DFT results

* ordered Hf0.5Zr0.5O2 (P2_1): HSE06@PBE calculated direct band gap 5.696 eV
* SiO2 (P6222), +3% biaxial strain in the (10-10) plane, other dimensions held: r²SCAN+D3(BJ) calculated band gap 5.77 eV [measured: unstrained SiO2 (phase not stated): band gap = 9.0 eV (300 K)]
* MoPt2Si3 (Pmc2_1), uniaxial [100] strain of +3%: r²SCAN longest Si–neighbour distance in the first coordination sphere 2.754 Å, strain averaged over the two transverse directions -0.886 %
* niggliite (PtSn): GGA-PBE unit cell dimension a 4.185 Å, cell parameter along the c axis 5.512 Å, density ρ 12.47 g/cm^3, nearest-neighbor distance averaged over all atoms 2.769 Å [measured: a = 4.103, c = 5.428 Å (NiAs type), density = 13.18 g/cm³ (niggliite, nickeline group)]
* Sc6NiTe2 (P-62m), uniaxial [11-20] strain of -2.4%: PET-OMat-S (machine-learned potential) mean atomic volume 21.6 Å³ per atom
* Hf3Zr5N8 (P-6m2), -1.5% uniaxial strain along [0001]: DFT-LDA mean atomic volume 11.3 Å³ per atom
* Ag2PbSi (P6_3/mmc): MACE-MPA-0 (machine-learned potential) lowest q = 0 optical phonon frequency ν_opt (minus sign if imaginary) -120.9 cm⁻¹
* L12 LuAl3, +1% isotropic strain within the (001) plane: r²SCAN (remark: doubtful) average band velocity magnitude at EF 7.642 10⁵ m/s
* CoAg (Pmma): MACE-MPA-0 (machine-learned potential) mean atomic volume 14.6 Å³ per atom
* VSeS (P-6m2), fixed WSeS cell: optB86b-vdW calculated band gap 0.00 eV
* NaH (Fm-3m): r²SCAN electron effective mass m* 0.48 m_0
* AuCuSn2 (Imm2), uniaxial [010] strain of -0.5%: MACE-MPA-0 (machine-learned potential) mean atomic volume 21.7 Å³ per atom
* ordered Sn0.25Si0.75O2 (Pmmm), -2% isotropic strain within the (001) plane: GGA-PBEsol mean atomic volume 8.7 Å³ per atom
* WMoS2Te2 (Cm), +1.5% biaxial strain in the (100) plane: r²SCAN electron effective mass m* 0.55 m_0
* GaAlO3 (R-3), at 4 GPa: r²SCAN calculated direct band gap 4.819 eV [measured: GaAlO3 (alloy, R-3c): band gap = 6.45 eV (film, XPS energy-loss onset)]
* R8 Si (R-3), -2% isotropic strain within the (0001) plane: PET-MAD-S 1.6 (machine-learned potential) mean atomic volume 17.7 Å³ per atom [measured: unstrained Si (Fd-3m): volume = 20.02 Å³/atom (298 K, diffraction)]
* Sn5C3 (P-43m): GGA-PBE density ρ 6.264 g/cm^3, nearest-neighbor distance averaged over all atoms 2.352 Å, unit cell dimension a 5.506 Å, ⟨dNN⟩ (Sn site, 4-fold coordination) 2.443 Å
* InGa2AlSe6 (R3): GGA-PBEsol unit cell dimension a 6.561 Å, cell parameter along the c axis 17.71 Å, density ρ 5.697 g/cm^3, nearest-neighbor distance averaged over all atoms 2.540 Å, shortest Se–neighbor distance in the first coordination shell 2.518 Å, longest Se–neighbour distance in the first coordination sphere 2.844 Å
* skutterudite RhSb3, -1.2% isotropic strain within the (001) plane: DFT-LDA mean atomic volume 23.9 Å³ per atom [measured: unstrained RhSb3 (Im-3): volume = 24.59 Å³/atom (diffraction)]
* Na3Sb (Pmm2), uniaxial [010] strain of +2.4%: r²SCAN mean atomic volume 28.6 Å³ per atom [measured: unstrained Na3Sb (P63/mmc): volume = 29.48 Å³/atom (diffraction)]
* AlN, isolated sheet: GGA-PBEsol reciprocal of the direction-averaged inverse hole effective mass 1.471 m_0
* NaKTaNbO6 (R3): GGA-PBEsol calculated direct band gap 4.183 eV
* Ta2WMoSe8 (P3m1), uniaxial [11-20] strain of +1.5%: LAK calculated band gap 0.00 eV
* ZrC (P-6m2): GGA-PBE E_f -0.22 eV per atom [measured: ZrC (Fm-3m): formation enthalpy = -196.65 kJ/mol (298 K)]
* SrCu2O2 (I4_1/amd), +2% isotropic strain within the (001) plane: DFT-LDA mean atomic volume 14.2 Å³ per atom
* cubic CoZrF6 (Fm-3m): MACE-MPA-0 (machine-learned potential) Hill shear modulus 26.23 GPa, VRH-averaged elastic modulus E 71.09 GPa, C11 163.7 GPa, C12 40.64 GPa, C44 13.57 GPa, ν_VRH 0.355
* KBiO3 (R-3c): GGA-PBE mean atomic volume 15.4 Å³ per atom
* CdSnGe2O7 (C2): DFT-LDA mean atomic volume 12.7 Å³ per atom
* AuInSn3 (Cc): revPBE average DOS within approximately ±0.2 eV of the Fermi level 0.432 states/eV per atom
* CoAgCuPd (P3m1): GGA-PBEsol average DOS within approximately ±0.4 eV of the Fermi level 0.812 states/eV per atom, degree of spin polarisation around EF -57.96 %, highest spin moment of any atom 1.797 μ_B
* In3SbP2 (I-4m2), -1% isotropic strain within the (110) plane: DFT-LDA (remark: doubtful: it includes the strain energy of another functional's geometry) elastic strain energy -4.994 meV per atom
* Zn2PI (R3m): PET-MAD-S 1.6+D3(BJ) (machine-learned potential) Hill shear modulus 20.06 GPa, VRH-averaged elastic modulus E 51.09 GPa, C11 102.7 GPa, C12 33.37 GPa, C13 10.99 GPa, C33 50.64 GPa